Calculations on melanothallite (Cu2OCl2) with DFT-PBEsol yield an electronic density of states near the Fermi level (within about 0.2 eV) of 0.774 states/eV per atom.

Calculations on monoclinic TiVPtTe6 (space group Cm) with vdW-DF-cx yield a magnetization M of 0.20 μ_B/atom.

With DFT (LDA), we obtain for MnAu6Ag2 (space group C2/m) (-1.2% biaxial strain in the (100) plane) an electronic density of states near the Fermi level (within about 0.2 eV) of 0.304 states/eV per atom, an electron spin polarization in an energy window around EF of -4.97 % and a maximum site-projected spin moment of 4.099 μB.

With hybrid DFT (HSE06), we obtain for trigonal YLuN2 (space group P-3m1) (at 4 GPa) (remark: doubtful) an absorption index k at 589 nm of 0.956.

With rev-vdW-DF2, we obtain for Ge5Si7C4 (space group Pm) an electronic density of states near the Fermi level (within about 0.4 eV) of 0.082 states/eV per atom.

With DFT-PBEsol, we obtain for tetragonal CrFe5Al4 (space group P4/mmm) (under uniaxial strain of +0.75% in the [001] direction) a lattice parameter a of 2.804 Å, a cell parameter along the c axis of 14.37 Å, a mass density of 6.455 g/cm³, a mean nearest-neighbor separation of 2.429 Å, a shortest bond length from Al to its first coordination sphere of 2.441 Å and a largest Al–ligand distance in the first coordination shell of 2.868 Å.

With DFT-PBEsol, we obtain for B11 TiAu (-1.5% isotropic strain within the (110) plane) a volume of 16.1 A^3/atom. In experiments on unstrained TiAu (Pm-3m), the volume is 17.23 Å³/atom (diffraction).

With r2SCAN+rVV10, we obtain for rhombohedral Pt2Se3 (space group R-3m) a mass density of 10.24 g/cm³, a mean nearest-neighbor separation of 2.487 Å, a lattice parameter a of 3.744 Å, a cell parameter along the c axis of 50.26 Å and a mean distance d_avg of the 6 nearest atoms from the Pt site of 2.543 Å.

Calculations on antifluorite Mg2Ge (space group Fm-3m) (+2% biaxial strain in the (111) plane, other dimensions held) with hybrid DFT (HSE06) yield a calculated minimum direct energy gap of 1.396 eV, an elastic strain energy of 7.565 meV/atom and an average in-plane stress (tensile positive) of 2.668 GPa. In the lab, unstrained Mg2Ge (antifluorite, Fm-3m) shows a smallest direct gap of 1.64 eV (E0 transition at k = 0, tentative assignment, electroreflectance).

Calculations on In3GaP4O16 (space group C2) with DFT-PBEsol (remark: doubtful) yield a hole eff. mass (directional harmonic avg.) of 9.117 m_0.

With r2SCAN+D3(BJ)-ATM, we obtain for triclinic C17H22B10 (space group P-1) (at 2 GPa) a CBM effective mass of 3.53 m_0.

Calculations on monoclinic ordered Cd0.5Hg1.5PbSiP4 (space group C2) with DFT (r2SCAN) yield an E_form of 0.02 eV atom⁻¹.

With DFT (r2SCAN), we obtain for monoclinic In4AlN3As2 (space group Cm) (under uniaxial strain of -2% in the [010] direction) an electronic density of states near the Fermi level (within about 0.2 eV) of 0.080 states/eV per atom, an elastic strain energy of 2.627 meV/atom and a uniaxial tensile stress (negative in compression) of -2.229 GPa.

Calculations on Cr3Mo5 (space group Im-3m) with DFT-PBEsol yield a compression modulus of 276 GPa.

With DFT-PBEsol, we obtain for cubic perovskite BaVO3 a magnetization M of 0.06 μ_B/atom.

Calculations on rhombohedral AgCN (space group R3m) ((11-20) biaxial strain, ε∥ = +1%, ε⊥ = 0) with r2SCAN+D3(BJ) (remark: doubtful: it relaxed to a cell whose proportions differ from the given one's by over 8%) yield a hole eff. mass (directional harmonic avg.) of 1.408 m_0, an elastic strain energy of 2.072 meV/atom and an average in-plane stress (tensile positive) of 2.226 GPa.